Computed values

Calculations on trigonal InSn (#156) with GGA-PBE yield a mean atomic volume of 28 Å3/atom.
With MACE-MPA-0 (machine-learned potential), we obtain for monoclinic Sn2HfRuO6 (#12) a mean atomic volume of 13 Å3/atom.
In the lab, CuInO2 (R-3m) shows a volume of 13.60 Å³/atom (diffraction). With PET-OMAD-S+D3(BJ) (machine-learned potential), we obtain for 2H-CuInO2 (P63/mmc) a mean atomic volume of 13 Å3/atom.
As measured, RuAl (Pm-3m) at ambient pressure has a volume of 13.39 Å³/atom (diffraction). Calculations on B2 RuAl (#221) (at 7.5 GPa) with PET-MAD-S 1.6 (machine-learned potential) yield a mean atomic volume of 13 Å3/atom.
With GFN1-xTB (tight binding), we obtain for Sn3Ge5 (P3m1) a mean atomic volume of 27 Å3/atom.
Calculations on cubic RhCuAl2 (#225) with GGA-PBE yield a mean atomic volume of 13 Å3/atom.
In experiments on HfO2 (P21/c), the volume is 11.53 Å³/atom (diffraction). With DFT-LDA, we obtain for rutile HfO2 (P42/mnm) a mean atomic volume of 12 Å3/atom.
In the lab, WN (P-6m2) shows a volume of 10.23 Å³/atom (diffraction). With vdW-DF-cx, we obtain for delta-WN (#187) a mean atomic volume of 10 Å3/atom.